{"formula": "C₈H₁₇N₃O₅", "sg": "P2₁, No. 4", "xc": "r2SCAN+rVV10", "nearest-neighbour bond length d(H–O) [Å]": 0.97, "nearest-neighbour bond length d(H–N) [Å]": 1.02, "nearest-neighbour bond length d(C–H) [Å]": 1.09, "nearest-neighbour bond length d(C–O) [Å]": 1.24}
{"formula": "V₂WSe₄S₂", "sg": "P3m1, No. 156", "xc": "r2SCAN+rVV10", "total magnetic moment per atom [μB per atom]": 0.00}
{"formula": "Cu₂ZnGeSe₂S₂", "sg": "Fmm2, No. 42", "experimental value": "Cu2ZnGeSe2S2 (alloy, I-4): band gap = 1.69 eV (film, external quantum efficiency edge)", "xc": "HSE06", "calculated minimum direct band gap [eV]": 1.14, "calculated Eg (with SOC) [eV]": 1.13}
{"formula": "MnCuZnGa", "sg": "Pmmm, No. 47", "xc": "r2SCAN", "unscreened Drude ħω_p [eV]": 4.73, "unscreened plasma energy (minimum over polarisation directions) [eV]": 4.31, "ħω of the lowest plasmon [eV]": 14.95, "Q_LSP (−ε′/ε″) at 633 nm": 0.16, "solar absorptivity of the opaque material [%]": 38, "fraction of daylight transmitted by a 10-nm-thick film [%]": 20}